Comparing methods with experiment: volume

Ba2Ni(OH)6 (P21/c): experiment: 10.58 Å³/atom (298 K, diffraction) | calculated: r2SCAN+U 10.55 Å³/atom
YbIrIn5 (P4/mmm): experiment: 22.57 Å³/atom (diffraction) | calculated: MACE-MPA-0 (machine-learned potential) 23.83 Å³/atom; r2SCAN-L 23.25 Å³/atom; DFT (PBEsol) 22.3 Å³/atom; r2SCAN meta-GGA 22.86 Å³/atom; LAK 24.13 Å³/atom
LiAu3Sn4 (P63mc): experiment: 22.36 Å³/atom (diffraction) | calculated: r2SCAN meta-GGA 22.92 Å³/atom; DFT (PBE) 23.82 Å³/atom
Pb8Fe3F24 (P-1): experiment: 14.64 Å³/atom (diffraction); 14.61 Å³/atom (diffraction) | calculated: r2SCAN+U 14.58 Å³/atom
C6H13N3O9S2 (P-1): experiment: 9.93 Å³/atom (293 K, diffraction) | calculated: r2SCAN+rVV10 9.4 Å³/atom
BaPt (P63/mmc): experiment: 30.01 Å³/atom (293 K, diffraction) | calculated: DFT (PBEsol) 29.23 Å³/atom; DFT-LDA 28.44 Å³/atom; HSE06 hybrid DFT 30.52 Å³/atom; HISS 30.53 Å³/atom; DFT (PBE) 31.04 Å³/atom
C4H10BaN8O6 (P-1): experiment: 10.22 Å³/atom (153 K, diffraction) | calculated: r2SCAN+rVV10 9.81 Å³/atom
Ba3Ga2N4 (Pnna): experiment: 18.23 Å³/atom (diffraction) | calculated: HSE06 hybrid DFT 18.12 Å³/atom; r2SCAN meta-GGA 18.21 Å³/atom; r2SCAN+rVV10 17.95 Å³/atom